First-principles data

According to r2SCAN meta-GGA, SnRb₂TeO₆ (R3) (with the lattice vectors of K₂SnTeO₆) (remark: without LO-TO splitting) has a highest phonon wavenumber at q = 0 (without LO–TO splitting) of 702 cm^-1.
At the DFT (PBEsol) level, Au₄HfSc (P4/mmm) (remark: without LO-TO splitting) shows a highest phonon wavenumber at q = 0 (without LO–TO splitting) of 242 cm^-1.
According to rev-vdW-DF2, 2H-WSe₂ ((0001)-plane biaxial strain: +2.25%, cell clamped out of plane) (remark: without LO-TO splitting) has a highest phonon wavenumber at q = 0 (without LO–TO splitting) of 294 cm^-1. Experimentally, unstrained WSe2 (P63/mmc) has a highest zone-centre phonon of 310 cm⁻¹ (resonant Raman scattering).
According to MACE-MPA-0 (machine-learned potential), WNb₄ (I4/m) (remark: without LO-TO splitting) has a highest phonon wavenumber at q = 0 (without LO–TO splitting) of 220 cm^-1.
According to PET-MAD-S 1.6 (machine-learned potential), Mg₂PbS₂Se (Cmc2₁) (remark: without LO-TO splitting) has a highest phonon wavenumber at q = 0 (without LO–TO splitting) of 360 cm^-1.
At the PET-MAD-S 1.6 (machine-learned potential) level, Sn₂Zn₂As₃Sb (C2) (under biaxial strain of -2.4% in the (001) plane) (remark: without LO-TO splitting) shows a highest phonon wavenumber at q = 0 (without LO–TO splitting) of 242 cm^-1.
According to BEEF-vdW, ZnCa₂O₃ (Immm) (remark: without LO-TO splitting) has a highest phonon wavenumber at q = 0 (without LO–TO splitting) of 660 cm^-1.
According to r2SCAN+D3(BJ)-ATM, CaS3 (Aea2) (remark: without LO-TO splitting) has a highest phonon wavenumber at q = 0 (without LO–TO splitting) of 497 cm^-1.
According to MACE-MPA-0+D3(BJ) (machine-learned potential), POFCl₂ (P2₁/c) (at p = 2 GPa) (remark: without LO-TO splitting) has a highest phonon wavenumber at q = 0 (without LO–TO splitting) of 1250 cm^-1.
According to DFT-LDA, Ag₂CaSr (Fm-3m) (remark: without LO-TO splitting) has a highest phonon wavenumber at q = 0 (without LO–TO splitting) of 170 cm^-1.
According to DFT-LDA, GaAuS₂ (Cc) (remark: without LO-TO splitting) has a highest phonon wavenumber at q = 0 (without LO–TO splitting) of 405 cm^-1.
At the DFT (PBEsol) level, Hg2Zn3S2Te3 (R3m) (-0.5% biaxial strain in the (10-10) plane) (remark: without LO-TO splitting) shows a highest phonon wavenumber at q = 0 (without LO–TO splitting) of 315 cm^-1.
According to PET-OMAD-S (machine-learned potential), RbLiZnF6 (P312) (+1.5% uniaxial strain along [0001]) (remark: without LO-TO splitting) has a highest phonon wavenumber at q = 0 (without LO–TO splitting) of 470 cm^-1.
According to DFT (PBEsol), CrCoN₂ (P6₃mc) (with the lattice vectors of CoMoN₂) (remark: without LO-TO splitting) has a highest phonon wavenumber at q = 0 (without LO–TO splitting) of 663 cm^-1.
At the r2SCAN meta-GGA level, full-Heusler BiAuSr₂ (remark: without LO-TO splitting) shows a highest phonon wavenumber at q = 0 (without LO–TO splitting) of 116 cm^-1.
At the DFT (PBEsol) level, AgAlSe2 (P3m1) (remark: without LO-TO splitting) shows a highest phonon wavenumber at q = 0 (without LO–TO splitting) of 360 cm^-1.